Simulation summary

- MgZnO₂ [Cmmm], ε_biax = +1% in the (001) plane, all other strains zero: GGA-PBEsol total energy per atom referenced to zero strain 1.215 meV/atom, average in-plane stress (σxx + σyy)/2 (tensile > 0) 2.280 GPa
- AgCu2GaO4 [I-42m]: HISS highest spin magnetic moment among all atomic sites 0.791 μB
- CuHg2AlSe4 [I-4]: ωB97X calculated energy band gap 5.0 eV
- cuprite (cuprous oxide), (110)-plane biaxial strain: +2%: vdW-DF3-opt1 calculated energy band gap 0.5 eV [expt.: unstrained Cu2O (cuprite, cubic Pn-3m): optical gap = 2.0 eV (single crystal, 300 K, Cu K-edge RIXS)]